Simulation summary

Calculations on RhIr₃Fe in Cm with PET-OMat-S (machine-learned potential) (remark: not the ground state) yield a volume of 13.7 Å^3/atom.

Calculations on In4SiGe3O14 in P1 with DFT-PBEsol yield a Hill-averaged shear modulus GH of 51.28 GPa, a Hill-averaged Young's modulus of 135.8 GPa, a maximum phonon frequency at Γ (simulation cell) of 1086 1/cm, a VRH Poisson's ratio of 0.324, a vL (polycrystal) of 5.955 km/s and a speed of sound (shear waves, polycrystal) of 3.037 km/s.

Calculations on AlMo₃Nb₂ in R-3m with hybrid DFT (HSE06) yield a computed energy gap of 0.00 eV.

Calculations on MnNa₃H₆ in R-3 (-3.6% biaxial strain parallel to (11-20)) with DFT-PBEsol yield a largest local magnetic moment (spin contribution) of 1.662 μ_B, a strain-induced change in total energy of 5.788 meV/atom and a mean biaxial stress (tension positive) of -2.648 GPa.

Calculations on CaSrSb in I4/mmm with hybrid DFT (HSE06) yield a computed min. direct gap of 0.772 eV.

With hybrid DFT (HSE06), we obtain for BiIn₆Sb₂Te₂Se in C2/m (remark: doubtful: the cell and its end members may not have kept one structure) an E_mix (ref. In₆Sb₃Te₂Se and In₆Bi₃Te₂Se, both C2/m) of -0.605 meV/atom.

Calculations on MoW₄Ta₂ in R-3m with DFT-PBEsol yield a density of electronic states g(E) within roughly 0.2 eV on either side of the Fermi level of 0.395 states/eV per atom, a Hill-averaged shear modulus GH of 126.7 GPa, a Hill-averaged Young's modulus of 330.8 GPa, a C11 of 453.5 GPa, a C12 of 195.5 GPa and a C13 of 211.7 GPa.

With DFT-PBEsol, we obtain for Al₂MgBa₂As₄ in C2/m a volume of 24.9 Å^3/atom.

Calculations on BaLi₂SbP in I4mm with SOGGA11-X yield a volume of 23.4 Å^3/atom.

With DFT (LDA), we obtain for YB₆ (yttrium hexaboride) in Pm-3m a volume of 9.5 Å^3/atom.

With DFT (r2SCAN), we obtain for B₆AsP₃Sb₂ in P1 a computed energy gap of 0.78 eV.

With HSEsol, we obtain for Pb4SnTe5 in R-3m (-2% biaxial strain in the (0001) plane) a computed min. direct gap of 0.806 eV. Experimentally, Pb0.8Sn0.2Te (alloy, Fm-3m) has a band gap of 0.21 eV (300 K, p-type, near-surface region, from extrapolation of capacitance curve, electrolyte capacitance-voltage).

With DFT-PBEsol, we obtain for CdPbSnSe3 in P3m1 a volume of 25.7 Å^3/atom.

With DFT (r2SCAN), we obtain for ZnMg₃Te₄ in R-3m a formation energy of -0.78 eV per atom.

Calculations on BiKSe₂ in R3m (at 1.5 gigapascals) with DFT (LDA) yield a volume of 27.7 Å^3/atom. Experiment gives BiKSe2 (R-3m) at ambient pressure a volume of 30.22 Å³/atom (298 K, diffraction).

Calculations on Al₂ScLa in Fm-3m with DFT (LDA) yield a density of electronic states g(E) within roughly 0.2 eV on either side of the Fermi level of 0.388 states/eV per atom and an average electron speed at the Fermi level of 4.146 10⁵ m/s.

Calculations on Co₂TaMg in P4/mmm (-0.8% biaxial strain parallel to (001)) with DFT (LDA) yield a density of electronic states g(E) within roughly 0.2 eV on either side of the Fermi level of 0.888 states/eV per atom, an average electron speed at the Fermi level of 2.637 10⁵ m/s and a largest local magnetic moment (spin contribution) of 0.000 μ_B.

Calculations on Rb₂CsAt₃ in P-3m1 (+1% equibiaxial strain in (0001), other strain components zero) with rSCAN yield a strain-induced change in total energy of 0.635 meV/atom and a mean biaxial stress (tension positive) of 0.185 GPa.

With rVV10, we obtain for SnTi₂S₅Se in P3m1 a density of electronic states g(E) within roughly 0.2 eV on either side of the Fermi level of 0.151 states/eV per atom, a Hill-averaged shear modulus GH of 23.09 GPa, a Hill-averaged Young's modulus of 57.99 GPa, a C11 of 126.6 GPa, a C12 of 31.28 GPa and a C13 of 14.19 GPa.

Calculations on Pd₂RhSc in P4/mmm with hybrid DFT (HSE06) yield a formation energy of -0.86 eV per atom.

With hybrid DFT (HSE06), we obtain for B19 PtV (uniaxial strain ∥ [010]: +0.8%) a lowest zone-centre optic mode frequency (negative when imaginary) of -66.91 1/cm.

With DFT-PBEsol, we obtain for FeZr₃O in Pm-3m (fixed Zr₃TiO cell) a magnetization M of 0.47 μB/atom.

With DFT (r2SCAN), we obtain for Zn₇S₂Te₅ in R3m an electron band mass of 0.17 m_0.

With MS-B86bl, we obtain for Al₃NiNb₂ in R-3m a formation energy of -0.51 eV per atom.

Calculations on GaInMn₆C₂ in Fm-3m (ε = +2% along [001], all other strain components zero) with PET-OMat-S (machine-learned potential) yield a strain-induced change in total energy of 3.168 meV/atom and a uniaxial stress (tension positive) of 4.046 GPa.

Calculations on Zr3TiC in Pm-3m with DFT-PBEsol yield a density of electronic states g(E) within roughly 0.2 eV on either side of the Fermi level of 1.209 states/eV per atom, a Hill-averaged shear modulus GH of 69.92 GPa, a Hill-averaged Young's modulus of 179.6 GPa, a C11 of 244.2 GPa, a C12 of 85.89 GPa and a C44 of 64.36 GPa.

Calculations on Sn₈CuCo in C222 with DFT (r2SCAN) yield a density of electronic states g(E) within roughly 0.2 eV on either side of the Fermi level of 0.442 states/eV per atom.

With PET-MAD-S 1.6 (machine-learned potential), we obtain for AlIn₆Sb₇ in I-4m2 (remark: without LO-TO splitting) a top zone-centre optical mode of 302 1/cm.

Calculations on CsNaOsO4 in I-4 with hybrid DFT (HSE06) yield a computed min. direct gap of 2.596 eV.

With r2SCAN+SOC, we obtain for AlCuPt₂ in P4/mmm a formation energy of -0.72 eV per atom.

Calculations on Ga₃TeSe₂ in Cm with PET-OMAD-S+D3(BJ) (machine-learned potential) (remark: without LO-TO splitting) yield a top zone-centre optical mode of 299 1/cm.

Calculations on Rb2MgI3Cl in Immm with r2SCAN+D3(BJ)-ATM yield a maximum phonon frequency at Γ (simulation cell) of 271.4 1/cm.